## BeCd4SSe4 [Imm2, no. 44]
r2SCAN results
calculated minimum direct band gap: 1.293 eV

## alpha-cristobalite SiO2 [P41212, no. 92], (100) in-plane biaxial strain of +1%
HSE06 results
calculated minimum direct band gap: 7.375 eV
experiment: unstrained SiO2 (P42/mnm): optical gap 8.75 eV (single crystal, 290 K, optical absorption threshold)

## Rb2ZnGeSe4 [I-42m, no. 121]
r2SCAN+rVV10 results
calculated minimum direct band gap: 2.374 eV

## LiVF6 [C2/m, no. 12], +2.4% [001] uniaxial strain
r2SCAN results
calculated minimum direct band gap: 3.434 eV

## SnSe2O6 [P21/c, no. 14], +2.4% biaxial (100) strain at constant perpendicular cell length
LDA results
calculated minimum direct band gap: 3.483 eV

## Rb2BiIO6 [Fm-3m, no. 225], fixed K2BiIO6 cell
PBEsol results
remark: doubtful: two programs disagree under PBEsol
calculated minimum direct band gap: 1.460 eV

## In4GaAs5 [I-4], on the lattice of In4GaP5
PBEsol0+SOC results
calculated minimum direct band gap: 1.722 eV
experiment: In0.8Ga0.2As (alloy, zinc blende, F-43m): band gap 0.55 eV (film, 77 K, photoluminescence)

## Ga2NAs [P-4m2, no. 115], sheared by +3% between the [110] and [001] axes
SCAN0 results
calculated minimum direct band gap: 1.391 eV

## In5P3AsSb [Cm], +2.25% biaxial strain in the (001) plane
PBE0-1/3 results
calculated minimum direct band gap: 1.473 eV

## K2Li2TiTe4 [C222, no. 21]
PBEsol results
calculated minimum direct band gap: 0.929 eV

## CaMgSe2 [P4/mmm, no. 123], (100) in-plane biaxial strain of -0.5%
HSE06 results
calculated minimum direct band gap: 2.268 eV

## matlockite-type SrFI, fixed BaFI cell
HSE06 results
calculated minimum direct band gap: 5.102 eV

## Mg3Hf2TiIr3Ga3 [Imm2, no. 44], (001) in-plane biaxial strain of +1.2%
HSE06 results
calculated minimum direct band gap: 1.670 eV

## Cd2OSe [Fdd2, no. 43]
HSE06 results
calculated minimum direct band gap: 0.834 eV

## ordered Sr0.5Ca0.5S [P4/mmm, no. 123]
r2SCANh results
calculated minimum direct band gap: 3.471 eV

## Li2AuBr [Fm-3m, no. 225]
HSE06 results
calculated minimum direct band gap: 0.642 eV